Computed values

Q: What does DFT-r2SCAN give for Bi2Cu5B4O14 (space group P-1, triclinic)?
A: The ρ is 5.58 g/cc, the energy relative to competing phases is 28 meV per atom and the crystal binding energy relative to isolated atoms is 5.14 eV per atom.

Task: estimate the DFT-PBEsol result for In2Ga4O9 (space group P-3c1, trigonal).
Answer: magnetization M 0.00 μ_B/atom

Task: estimate the DFT-r2SCAN result for NbFe7Co24 (space group Pm-3m, cubic).
Answer: magnetization M 1.90 μ_B/atom

Task: estimate the the study of adsorption in HSE06 (starting from r2SCAN's structures) result for the (11-20) surface of ZnAlAsS (space group R3m).
Answer: adsorption energy E_ads of O at the HSE06 level 0.23 eV, adsorption energy E_ads of S at the HSE06 level 0.01 eV and E_ads(O) − E_ads(S) (HSE06) 0.22 eV

Q: What does r2SCAN+rVV10 give for MgCd2TeSe2 (space group Cmc2_1, orthorhombic)?
A: The V/N is 29.7 Å³/atom.

Task: estimate the DFT-r2SCAN result for W11Al4 (space group P4_2/mnm, tetragonal).
Answer: ΔEf -0.03 eV per atom

Task: estimate the DFT-r2SCAN result for the neutral N vacancy in Hf5ZrN6 (space group C2/m, monoclinic) (nitrogen chemical potential at its upper limit).
Answer: formation energy E_f 3.44 eV

Q: What does DFT-r2SCAN give for Mg2Pd5Cu (space group Pbam, orthorhombic)?
A: The G-modulus is 38 GPa and the E-modulus is 104 GPa.

Q: What does HSEsol give for Ca7Ag16GaTe16 (space group P-3m1, trigonal)?
A: The V/N is 26.3 Å³/atom.

Task: estimate the DFT-r2SCAN result for TaRu2 (space group Pnma, orthorhombic).
Answer: magnetization M 0.00 μ_B/atom

Q: What does r2SCAN+rVV10 give for the Tl9SmTe6 (130) surface (space group I4/m, tetragonal) (remark: perhaps lowered by a distortion)?
A: The surface energy per unit area is 0.36 J/m2.

Q: What does DFT-r2SCAN give for the (210) surface of AgMg2GaS4 (space group Pmn21) (remark: on (210), next to Mg and S)?
A: The r2SCAN activation energy for H2 dissociation from the gas phase is 0.715 eV, the r2SCAN E_act for H2_ads dissociation is 0.89 eV, the r2SCAN saddle-point energy for H2 dissociation is 0.71 eV and the r2SCAN final-state (FS) energy of H2 split into neighbouring adsorbates is 0.60 eV.

Task: estimate the DFT-r2SCAN result for Al2GeO5 (space group Cmcm, orthorhombic).
Answer: G-modulus 108 GPa and E-modulus 279 GPa

Task: estimate the rev-vdW-DF2 result for Ge2Te3 (space group R-3m, rhombohedral).
Answer: ΔEf -0.03 eV per atom

Q: What does DFT-r2SCAN give for Zr14Al28C34F (space group R3) (no spin)?
A: The ρ is 4.41 g/cc, the crystal binding energy relative to isolated atoms is 6.28 eV per atom and the DOS at EF is 0.075 per eV per atom.

Q: What does RPBE give for the KMg5Sn2 (0001) surface (space group R-3m, rhombohedral) (slab: large) (remark: relaxed again to a volume 8% larger than its try's)?
A: The energy of chlorine adsorption with the revised Perdew–Burke–Ernzerhof (RPBE) functional is -2.02 eV, the ΔE_ads(OH) at the RPBE level is -1.13 eV and the RPBE adsorption energy difference ΔE_Cl − ΔE_OH is -0.89 eV.

Task: estimate the DFT-r2SCAN result for CsCl-type TmAu (space group Pm-3m, cubic).
Answer: V/N 21.8 Å³/atom
Measurements on it find a volume of 21.80 Å³/atom (diffraction).

Q: What does r2SCAN+rVV10 give for lanthanum silver oxysulfide (LaAgOS) (space group P4/nmm, tetragonal)?
A: The ρ is 6.62 g/cc, the energy relative to competing phases is -28 meV per atom and the crystal binding energy relative to isolated atoms is 5.59 eV per atom.
In experiments on it, the density is 6.3 g/cm³ (directly measured, not from X-ray cell, measured density).

Task: estimate the r2SCAN+rVV10 result for LaSnSe3 (space group P2_1/c, monoclinic).
Answer: V/N 28.5 Å³/atom

Task: estimate the DFT-r2SCAN result for Nd2Ga2Sb (space group R-3m, rhombohedral).
Answer: V/N 26.4 Å³/atom

Q: What does DFT-r2SCAN give for the Hf5Ge3 (10-12) surface (space group P6_3/mcm, hexagonal)?
A: The surface energy per unit area is 1.86 J/m2.

Task: estimate the HSEsol result for CaPb15Te16 (space group Im-3m, cubic).
Answer: magnetization M 0.00 μ_B/atom

Q: What does DFT-r2SCAN give for LiGeSbSe3 (space group P3m1, trigonal)?
A: The r2SCAN high-frequency relative permittivity is 16.42.

Q: What does DFT-r2SCAN give for the Sc3Fe8Al (0001) surface (space group R3m, rhombohedral)?
A: The surface energy per unit area is 1.88 J/m2.

Q: What does DFT-r2SCAN give for MoCoP2 (space group P6_3/mmc, hexagonal)?
A: The ρ is 6.90 g/cc, the energy relative to competing phases is -13 meV per atom, the crystal binding energy relative to isolated atoms is 4.90 eV per atom and the DOS at EF is 0.45 per eV per atom.

Q: What does r2SCAN+rVV10 give for LiMn2I6 (space group C2/m, monoclinic)?
A: The ρ is 4.95 g/cc, the energy relative to competing phases is 45 meV per atom, the crystal binding energy relative to isolated atoms is 2.72 eV per atom and the DOS at EF is 0.48 per eV per atom.

Task: estimate the DFT-r2SCAN result for Sr3BiN (space group Pm-3m).
Answer: magnetization M 0.00 μ_B/atom

Q: What does r2SCANh give for ZrTi7Sn16O32 (space group I222, orthorhombic)?
A: The magnetization M is 0.00 μ_B/atom.

Task: estimate the r2SCAN+rVV10 result for Bi3AsSe3 (space group P21/m).
Answer: V/N 29.7 Å³/atom

Q: What does r2SCAN+rVV10 give for LaCoGe3 (space group I4mm, tetragonal)?
A: The elongation of the Wulff polyhedron is 1.15, the degree of flatness of the equilibrium particle shape is 1, the percentage area of the main crystallographic form in the equilibrium habit is 39 %, the weighted surface energy γ̄ (Wulff shape) is 1.358 J/m2, the E_form (5 nm NP) is -0.403 eV per atom and the Wadell sphericity of the Wulff polyhedron is 0.96.

Task: estimate the r2SCAN+U result for Y3CuO6 (space group P-1, triclinic).
Answer: G-modulus 68 GPa and E-modulus 178 GPa

Task: estimate the DFT-HSE06 result for Mg2AuBS4 (space group I-42m, tetragonal).
Answer: computed min. direct gap 3.07 eV, computed fundamental gap including spin–orbit effects 2.30 eV, ρ 4.17 g/cc and energy relative to competing phases 102 meV per atom